First-principles data

[rigid-ion Morse (force field)] tetragonal TiZr2SiO8 (space group I-4m2): elastic constant C44 = 57.30 GPa
[DFT (PBE)] wurtzite BeO (space group P63mc): volume = 7.0 Å³/atom [measured: volume 6.90 Å³/atom (diffraction)]
[DFT (r2SCAN)] Ge5Si3 (space group Cm), +2% biaxial strain in the (001) plane: a-axis lattice constant = 14.95 Å, lattice constant b = 4.007 Å, cell parameter along the c axis = 6.783 Å, mass density = 4.166 g/cc, mean nearest-neighbour distance = 2.409 Å, d_min(Si–first shell) = 2.400 Å
[rev-vdW-DF2] rhombohedral FeCl2 (space group R-3m): density of states within about 0.2 eV of the Fermi energy = 0.811 states/eV per atom, mean magnitude of the group velocity on the Fermi surface = 1.493 10⁵ m/s, electron spin polarization in an energy window around E_F = -100 %, largest single-site spin moment (m_max) = 3.499 μB [measured: ordered moment 4.4 μB (hexagonal, for Fe, neutron diffraction)]